We ran DFT-PBEsol on AlNb₄Te₈ (F4̄3m) ((111) plane strained biaxially by -3%) and found that its density of electronic states g(E) within roughly 0.4 eV on either side of the Fermi level is 0.477 states/eV per atom, its E_strain is 12.95 meV atom⁻¹ and its half-trace of the in-plane stress tensor (compression negative) is -3.368 GPa.
When MoSSe (P6̄m2) ((0001) plane strained biaxially by +1%) is calculated with PBE0, the calculated electronic band gap is 1.54 eV. When MoSSe (Janus 1H monolayer, P3m1) is measured, the optical gap is 1.75 eV (monolayer, 77 K, photoluminescence).
We ran DFT-PBEsol on ordered ZnS₀.₅Se₀.₂₅Te₀.₂₅ (P3m1) (P3m1 configuration, 10% heteroatomic pairs) and found that its cell volume per atom is 22.0 Å³ per atom.
We ran DFT (LDA) on ordered Sn₀.₅₆₂₅Si₀.₄₃₇₅ (Cmm2) ((001) plane strained biaxially by +1.6%) and found that its density of electronic states g(E) within roughly 0.4 eV on either side of the Fermi level is 0.092 states/eV per atom.